Within HSE06, Hg3TeS2 (space group C2) (on the lattice of Cd3TeS2) (remark: without LO-TO splitting) is found to have a highest phonon wavenumber at q = 0 (without LO–TO splitting) of 336 cm-1.
ordered In0.2Ga0.8N (space group Imm2) was studied in PBEsol (remark: without LO-TO splitting), where its highest phonon wavenumber at q = 0 (without LO–TO splitting) equals 673 cm-1.
Within vdW-DF2, V2Ir3Ga (space group P4/mmm) (remark: without LO-TO splitting) is found to have a highest phonon wavenumber at q = 0 (without LO–TO splitting) of 282 cm-1.
ordered Mg0.4Cd0.6Se (space group I-4m2) (+0.5% (001) biaxial strain) was studied in r²SCAN (remark: without LO-TO splitting), where its highest phonon wavenumber at q = 0 (without LO–TO splitting) equals 313 cm-1.
Within r²SCAN, RbAgO2 (space group Pmmm) (remark: without LO-TO splitting) is found to have a highest phonon wavenumber at q = 0 (without LO–TO splitting) of 571 cm-1.
Within r²SCAN, In3Sc2Os (space group P4/mmm) (remark: without LO-TO splitting) is found to have a highest phonon wavenumber at q = 0 (without LO–TO splitting) of 298 cm-1.
Within PBEsol, AgCd2BO4 (space group I-42m) (remark: without LO-TO splitting) is found to have a highest phonon wavenumber at q = 0 (without LO–TO splitting) of 834 cm-1.
Within rVV10, ordered Sn0.75Ge0.25S0.5Se1.5 (space group P3m1) (uniaxially strained by +2.4% along [1-100], zero transverse strain) (remark: without LO-TO splitting) is found to have a highest phonon wavenumber at q = 0 (without LO–TO splitting) of 287 cm-1.
β-BaZrP2O8 was studied in LDA (remark: without LO-TO splitting), where its highest phonon wavenumber at q = 0 (without LO–TO splitting) equals 1186 cm-1.
Within WC, Cs2AuF (space group R-3m) (remark: without LO-TO splitting) is found to have a highest phonon wavenumber at q = 0 (without LO–TO splitting) of 147 cm-1.
Within PBEsol, Rb2CsIrCl6 (space group I4/m) (remark: without LO-TO splitting) is found to have a highest phonon wavenumber at q = 0 (without LO–TO splitting) of 333 cm-1.
BAlAs2 (space group Pmm2) (+3% biaxial strain in the (001) plane, other dimensions held) was studied in r²SCAN (remark: without LO-TO splitting), where its highest phonon wavenumber at q = 0 (without LO–TO splitting) equals 594 cm-1.
TiGeO4 (space group Cmmm) was studied in r²SCAN (remark: without LO-TO splitting), where its highest phonon wavenumber at q = 0 (without LO–TO splitting) equals 826 cm-1.
Within HSE06, RuGe2 (space group Pnnm) (remark: without LO-TO splitting) is found to have a highest phonon wavenumber at q = 0 (without LO–TO splitting) of 288 cm-1.
Li3Te2 (space group P-3m1) was studied in HSE06 (remark: without LO-TO splitting), where its highest phonon wavenumber at q = 0 (without LO–TO splitting) equals 335 cm-1.
Within HSEsol, Sr2ScAg3 (space group P4/mmm) (remark: without LO-TO splitting) is found to have a highest phonon wavenumber at q = 0 (without LO–TO splitting) of 166 cm-1.
Within BEEF-vdW, ZrRuRhGa (space group F-43m) (remark: without LO-TO splitting) is found to have a highest phonon wavenumber at q = 0 (without LO–TO splitting) of 205 cm-1.
Within HISS, NbAl2Mn3 (space group P4/mmm) (remark: without LO-TO splitting) is found to have a highest phonon wavenumber at q = 0 (without LO–TO splitting) of 273 cm-1.
V2CuCS2 (space group P3m1) was studied in PET-OMAD-S (machine-learned potential) (remark: without LO-TO splitting), where its highest phonon wavenumber at q = 0 (without LO–TO splitting) equals 642 cm-1.
elemental fluorine (space group P6_3/m) (at a pressure of 4 GPa) was studied in HSE06+D3 (remark: without LO-TO splitting), where its highest phonon wavenumber at q = 0 (without LO–TO splitting) equals 1110 cm-1.
Within r²SCAN, magnesium orthostannate (space group C2/m) (remark: without LO-TO splitting) is found to have a highest phonon wavenumber at q = 0 (without LO–TO splitting) of 708 cm-1.
Within r²SCAN, MgSc3Pd2 (space group P4/mmm) (remark: without LO-TO splitting) is found to have a highest phonon wavenumber at q = 0 (without LO–TO splitting) of 286 cm-1.
Within PET-OMAD-S (machine-learned potential), anatase (titanium(IV) oxide) (remark: without LO-TO splitting) is found to have a highest phonon wavenumber at q = 0 (without LO–TO splitting) of 612 cm-1. Measurements on it find a highest zone-centre phonon of 639 cm⁻¹ (anatase, powder, Raman).
Within MACE-MPA-0 (machine-learned potential), Ba2Sr2AsSbI2 (space group P2/m) (remark: without LO-TO splitting) is found to have a highest phonon wavenumber at q = 0 (without LO–TO splitting) of 134 cm-1.
Within MACE-MPA-0 (machine-learned potential), In2Te (space group R-3m) (at 8 GPa) (remark: without LO-TO splitting) is found to have a highest phonon wavenumber at q = 0 (without LO–TO splitting) of 155 cm-1.
Ba6SSe3Te2 (space group C2/m) was studied in r²SCAN (remark: without LO-TO splitting), where its highest phonon wavenumber at q = 0 (without LO–TO splitting) equals 165 cm-1.
Within PBEsol, ordered Ga0.8Al0.2P (space group I-4m2) (remark: without LO-TO splitting) is found to have a highest phonon wavenumber at q = 0 (without LO–TO splitting) of 455 cm-1.
Within PBEsol, Cs2ZnSiTe4 (space group I-42m) (remark: without LO-TO splitting) is found to have a highest phonon wavenumber at q = 0 (without LO–TO splitting) of 349 cm-1.
AuCuSb (space group F-43m) (keeping the AuSnSb lattice) was studied in PET-OMat-S (machine-learned potential) (remark: without LO-TO splitting), where its highest phonon wavenumber at q = 0 (without LO–TO splitting) equals 67 cm-1.
Within HSE06, NbAg3 (space group P4/nmm) (remark: without LO-TO splitting) is found to have a highest phonon wavenumber at q = 0 (without LO–TO splitting) of 220 cm-1.
W2TiMoTe8 (space group P-6m2) (uniaxial [11-20] strain of +1.5%) was studied in r2SCAN+rVV10 (remark: without LO-TO splitting), where its highest phonon wavenumber at q = 0 (without LO–TO splitting) equals 296 cm-1.
Within HSE06, ordered Mg0.25Hg0.125Zn0.625Se (space group P3m1) (uniaxially strained by +3% along [11-20], zero transverse strain) (remark: without LO-TO splitting) is found to have a highest phonon wavenumber at q = 0 (without LO–TO splitting) of 323 cm-1.